Computed values

According to HSE, the (100) surface of YTi2Al4 (I4/mmm) (10.3 Å film) has a computed energy gap of 0.00 eV.
Experiment gives Li2PtO3 (C2/m) a band gap of 2.3 eV (UV-visible reflectance). At the GGA-PBEsol level, lithium platinate (Li₂PtO₃) (C2/m) shows a computed energy gap of 1.98 eV.